- rock-salt AgCl (space group Fm-3m, #225): LAK longitudinal speed of sound 3.35 km/s, transverse speed of sound 1.32 km/s, Debye temperature 156 K; vs observed: longitudinal speed of sound = 3.114 km/s (rock salt, 295 K, Hill average of single-crystal elastic constants, ultrasonic pulse), transverse speed of sound = 1.194 km/s (rock salt, 293 K, Hill average of single-crystal constants, ultrasonic pulse), Debye temperature = 183 K (298 K, calorimetric, room temperature fit)
- cubic BaSnO3 (space group Pm-3m): revPBE+D3 longitudinal speed of sound 6.09 km/s, transverse speed of sound 3.62 km/s, Debye temperature 492 K; vs observed: longitudinal speed of sound = 6150 m/s (cubic perovskite), transverse speed of sound = 3333 m/s, or 3.333 km/s (cubic, single crystal, 298 K), Debye temperature = 497 K (cubic, single crystal, calorimetric)
- diamond-cubic Ge (space group Fd-3m, #227): DFT-r2SCAN longitudinal speed of sound 5.24 km/s, transverse speed of sound 3.23 km/s, Debye temperature 372 K; vs observed: longitudinal speed of sound = 5400 m/s (low frequency), transverse speed of sound = 3.26 km/s, Debye temperature = 370 K (diamond)
- AlCr2C MAX phase: revPBE+D3 longitudinal speed of sound 8.42 km/s, transverse speed of sound 5.19 km/s, Debye temperature 774 K; vs observed: longitudinal speed of sound = 7550 m/s (211 MAX phase), transverse speed of sound = 4.45 km/s (polycrystal, ultrasonic speeds of sound), Debye temperature = 673 K (polycrystal, calorimetric, low-temperature heat capacity)
- CsCl-type CsI: optB88-vdW longitudinal speed of sound 2.37 km/s, transverse speed of sound 1.38 km/s, Debye temperature 126 K; vs observed: longitudinal speed of sound = 2.225 km/s (CsCl type, 286 K, Hill average of single-crystal elastic constants, ultrasonic pulse), transverse speed of sound = 1.267 km/s (CsCl structure, polycrystal, derived from elastic constants and density, VRH average), Debye temperature = 125.6 K (from elastic constants, elastic constants at 4.2 K)
- C15 V2Zr (space group Fd-3m, #227): vdW-DF2 longitudinal speed of sound 4.78 km/s, transverse speed of sound 1.13 km/s, Debye temperature 147 K; vs observed: Debye temperature = 219 K (Laves phase, calorimetric)
- rock-salt KBr (space group Fm-3m, #225): vdW-DF2 longitudinal speed of sound 3.23 km/s, transverse speed of sound 1.80 km/s, Debye temperature 172 K; vs observed: longitudinal speed of sound = 3.08 km/s (at 298 K), transverse speed of sound = 1.685 km/s (NaCl structure, polycrystal, derived from elastic constants and density, VRH average), Debye temperature = 180 K (calorimetric)
- CeNi2Al3 (space group P6/mmm): vdW-DF2 longitudinal speed of sound 5.54 km/s, transverse speed of sound 3.29 km/s, Debye temperature 420 K
- Ti2LiO4 spinel: vdW-DF-cx longitudinal speed of sound 7.81 km/s, transverse speed of sound 4.26 km/s, Debye temperature 642 K; vs observed: Debye temperature = 685 K (spinel, 10 K, calorimetric, specific heat T^3 term)
- K4Si23 clathrate: vdW-DF2 longitudinal speed of sound 7.06 km/s, transverse speed of sound 4.39 km/s, Debye temperature 517 K; vs observed: Debye temperature = 577 K (type-I clathrate)
- bismite (Bi2O3): PBE+D3 longitudinal speed of sound 3.39 km/s, transverse speed of sound 1.86 km/s, Debye temperature 239 K; vs observed: Debye temperature = 316 K (α)
- Ba2Cu3O4Cl2 (space group I4/mmm): DFT-PBEsol longitudinal speed of sound 4.25 km/s, transverse speed of sound 2.21 km/s, Debye temperature 258 K
- beta-brass (CuZn) (space group Pm-3m): vdW-DF2 longitudinal speed of sound 3.70 km/s, transverse speed of sound 1.53 km/s, Debye temperature 169 K; vs observed: Debye temperature = 291 K (calorimetric, specific heat below 4.2 K)
- chalcopyrite CdSnAs2 (space group I-42d): r2SCAN+rVV10 longitudinal speed of sound 4.02 km/s, transverse speed of sound 2.12 km/s, Debye temperature 230 K; vs observed: transverse speed of sound = 2.06 km/s, Debye temperature = 234 K (from data near 4 K, thermal conductivity)
- SnMn3 (space group P63/mmc, #194): vdW-DF-cx longitudinal speed of sound 4.92 km/s, transverse speed of sound 2.60 km/s, Debye temperature 356 K
- Ni3TeO6 (space group R3, #146): rVV10 longitudinal speed of sound 6.52 km/s, transverse speed of sound 3.39 km/s, Debye temperature 511 K